Calculated properties

Bi4Rh2Sr3 (space group C2/m); r2SCAN+rVV10; mean atomic volume: 28.7 Å^3/atom
Ag2ScAsSe4 (space group Imma); r2SCAN meta-GGA; mean atomic volume: 21.7 Å^3/atom
AcPbKCl6 (space group P4_2nm); r2SCAN+rVV10; mean atomic volume: 35.1 Å^3/atom
AgRh3Mg4 (space group I4/mmm); r2SCAN meta-GGA; mean atomic volume: 15.3 Å^3/atom
PtYSi3 (space group P2/m); r2SCAN meta-GGA; mean atomic volume: 17.9 Å^3/atom
Ir3NiY2Si4 (space group P-4m2); r2SCAN meta-GGA; mean atomic volume: 16.3 Å^3/atom
Pt3Fe2Nb (space group P4/mmm); r2SCAN meta-GGA; mean atomic volume: 14.7 Å^3/atom
V3Ru3Ir2 (space group Pmmm); r2SCAN meta-GGA; mean atomic volume: 13.6 Å^3/atom
Ni2AgSi4 (space group R-3m); r2SCAN meta-GGA; mean atomic volume: 14.2 Å^3/atom
MgSi2B12 (space group Pnma); r2SCAN meta-GGA; mean atomic volume: 9.4 Å^3/atom [observed: volume 9.35 Å³/atom (diffraction)]
AlGa4Cu (space group I4/mcm); r2SCAN meta-GGA; mean atomic volume: 16.4 Å^3/atom
Ca2SrBa8 (space group C2/m); r2SCAN meta-GGA; mean atomic volume: 61.9 Å^3/atom
Sc4RuCu3 (space group P4/mmm); r2SCAN meta-GGA; mean atomic volume: 16.8 Å^3/atom
AlInSr (space group Pnma); r2SCAN meta-GGA; mean atomic volume: 27.3 Å^3/atom
Rb3HSe (space group Pm-3m); r2SCAN+rVV10; mean atomic volume: 30.7 Å^3/atom
Ir3Co4 (space group Immm); r2SCAN meta-GGA; mean atomic volume: 12.5 Å^3/atom
Hg3GeS2F6 (space group C2/m); r2SCAN meta-GGA; mean atomic volume: 17.3 Å^3/atom
ZnNiGe (space group I4/mmm); r2SCAN meta-GGA; mean atomic volume: 14.7 Å^3/atom
Pt5Sr2B4 (space group C2/m); r2SCAN meta-GGA; mean atomic volume: 15.5 Å^3/atom
Ba2Y2Ge4O13 (space group C2/c); r2SCAN meta-GGA; mean atomic volume: 14.4 Å^3/atom
PtScSr (space group P4/nmm); r2SCAN meta-GGA; mean atomic volume: 27.1 Å^3/atom
Cs3ZnMn2Cl9 (space group R3m); r2SCAN+U+rVV10; mean atomic volume: 26.8 Å^3/atom
Zn4AuLa2Si3 (space group P-4m2); r2SCAN meta-GGA; mean atomic volume: 19.0 Å^3/atom
ZnK4O3 (space group P-1); r2SCAN meta-GGA; mean atomic volume: 19.1 Å^3/atom